DFT results

ZnInAlO4 in Imma by PBEsol -> lattice parameter along the a axis 5.906 angstrom, lattice constant b 6.110 angstrom, lattice constant c 8.574 angstrom, calculated density 5.822 g/cm3, average nearest-neighbor distance ⟨d$_{NN}$⟩ 1.972 angstrom, average distance from In to its 6 nearest neighbors 2.136 angstrom
ordered Ba$_{2}$MgInSi$_{1.5}$Ge$_{0.5}$ in Fmm2, neutral Mg self-interstitial, calculated in a cell of 24 atoms by r²SCAN -> D(E) averaged from about 0.4 eV below to about 0.4 eV above E$_{F}$ 0.300 states/eV per atom
ordered Sb$_{2}$Se$_{1.5}$Te$_{1.5}$ in Cm, atomically thin sheet, 1 layer thick by PBE+D3(BJ) (remark: doubtful) -> E$_{vac}$ − E$_{CBM}$ 4.64 eV
γ-germanium nitride by PBEsol -> average ε$_{∞}$ 6.861, n$_{∞}$ (orientational average) 2.619, optical anisotropy Δn (n$_{e}$ − n$_{o}$) 0.000 [experimental value: refractive index 2.4 (Brillouin scattering combined with laser ultrasonics)]
SnPbGe2Se4 in Pm by optB88-vdW -> hole effective mass (harmonic mean over directions) 0.368 m₀
Sr2CaTa3O9 in P4/mmm, neutral O vacancy (site 1 of 4), 30-atom cell, from the pure elements by PBEsol -> defect formation energy 6.10 eV
AlBSb$_{2}$ in P$\bar{4}$m2, Si dopant on a B site, substituted fraction x = 1/8 by SCAN -> calculated electronic gap between occupied and empty levels 0.000 eV
L10 FePd in P4/mmm by r²SCAN -> magnetic moment 1.72 Bohr magnetons per atom [experimental value: Fe0.5Pd0.5 (alloy, Fm-3m): saturation moment per atom 1.604 μB]